First-principles data

- ordered Hf<sub>0.25</sub>Ti<sub>0.75</sub>O<sub>2</sub> (C2/m), biaxially strained by -2% in the (100) plane: PET-MAD-S 1.6 (machine-learned potential) volume 10.8 Å3/atom
- MnFeNi<sub>6</sub> (P4/mmm), biaxially strained by +1.2% in the (110) plane: PBEsol density of states within about 0.2 eV of the Fermi energy 0.752 states/eV per atom, electron spin polarization in an energy window around E<sub>F</sub> -40.14 %, largest on-site spin moment 3.404 Bohr magnetons
- AgTaO3 (R-3c), +4.5% uniaxial strain along [1-100], other dimensions held: HSE06@PBE computed E<sub>g</sub> (direct) 3.760 eV
- body-centered cubic Ta, biaxially strained by +1.5% in the (110) plane: TPSS volume 18.2 Å3/atom [measured: unstrained Ta (Im-3m): volume 18.06 Å³/atom (diffraction)]
- PtCuAl<sub>2</sub> (P-3m1): PBE formation energy per atom -0.40 eV atom⁻¹
- PtZnSi (F-43m), at the lattice parameters of PtCdSi: PBEsol density of states within about 0.2 eV of the Fermi energy 0.449 states/eV per atom, mean Fermi speed 8.988 10⁵ m/s
- Rb<sub>4</sub>MoS<sub>4</sub> (P-43m): PET-OMat-S (machine-learned potential) formation energy per atom -0.88 eV atom⁻¹
- ordered Sn<sub>0.5</sub>Ge<sub>0.5</sub>S (R-3m): PBE+D2 volume 21.4 Å3/atom
- 1T-NbSe<sub>2</sub>, biaxially strained by -1.5% in the (0001) plane: r2SCAN+rVV10 density of states within about 0.2 eV of the Fermi energy 0.546 states/eV per atom, mean Fermi speed 5.013 10⁵ m/s, energy relative to the unstrained structure 5.024 meV/atom, average in-plane stress (tensile positive) -2.341 GPa
- defect chalcopyrite ZnIn<sub>2</sub>Se<sub>4</sub>, biaxially strained by +1% in the (001) plane: PBEsol lattice constant a 5.732 Å, unit-cell parameter c 11.38 Å, density ρ 5.426 g/cm^3, mean nearest-neighbour distance 2.505 Å, minimum distance from Se to its nearest neighbors 2.464 Å, d<sub>max</sub> from Se to its first coordination shell 2.607 Å [measured: unstrained ZnIn2Se4 (defect chalcopyrite, I-4): a = 5.711, c = 11.42 Å (298 K), density 5.44 g/cm³]
- NbSiC<sub>2</sub> (P6<sub>3</sub>mc), at 5 GPa: optB88-vdW density of states within about 0.2 eV of the Fermi energy 0.453 states/eV per atom
- ordered Ge<sub>0.25</sub>Si<sub>0.75</sub>O<sub>2</sub> (P2/m), under uniaxial strain of +1% in the [100] direction: PET-MAD-S 1.6 (machine-learned potential) energy relative to the unstrained structure 0.743 meV/atom, uniaxial normal stress (compression negative) 2.904 GPa
- ordered Sn<sub>0.5</sub>Ge<sub>0.5</sub>Sb<sub>2</sub>Se<sub>4</sub> (Cm): SevenNet-0 (machine-learned potential) volume 29.4 Å3/atom
- In2Ga3N5 (R3m), +2% biaxial strain in the (0001) plane: SevenNet-l3i5+D3(BJ) (machine-learned potential) energy relative to the unstrained structure 10.19 meV/atom, average in-plane stress (tensile positive) 6.007 GPa
- Ga<sub>5</sub>AlAs<sub>6</sub> (C222): HSE06@PBE computed E<sub>g</sub> (direct) 1.029 eV
- 1T-GeS<sub>2</sub>: PET-OMAD-S (machine-learned potential) (remark: doubtful: it includes the strain energy of another functional's geometry) formation energy per atom -0.30 eV atom⁻¹ [measured: GeS2 (phase not stated): formation enthalpy -125.4 kJ/mol (298 K)]
- TaV<sub>2</sub>O<sub>6</sub> (P4<sub>2</sub>nm): r2SCAN largest on-site spin moment 1.720 Bohr magnetons
- WTe<sub>2</sub>, atomically thin sheet: PBEsol electron affinity 3.54 eV
- Ba2HfZrO6 (P4/mmm): HSE06@PBE computed band gap 5.17 eV
- K<sub>2</sub>VSi<sub>3</sub>O<sub>9</sub> (R3): PBE+U magnetization M 0.07 μB/atom
- BaPbZr2O6 (Pmm2), +3% uniaxial strain along [001], other dimensions held: rVV10 (remark: doubtful) hole conductivity effective mass (directional harmonic mean) 1.832 m_0
- NaInCl<sub>4</sub> (R-3m): PBEsol m<sub>e</sub>* 0.43 m_0
- Nb2WMoO8 (C2/m): RPBE+U density of states within about 0.4 eV of the Fermi energy 0.318 states/eV per atom, electron spin polarization in an energy window around E<sub>F</sub> -40.78 %, largest on-site spin moment 2.283 Bohr magnetons
- ordered In<sub>0.375</sub>Ga<sub>0.5</sub>Al<sub>0.125</sub>N (Pm): PBE+D3 (remark: doubtful: it includes the strain energy of another functional's geometry) formation energy per atom -0.41 eV atom⁻¹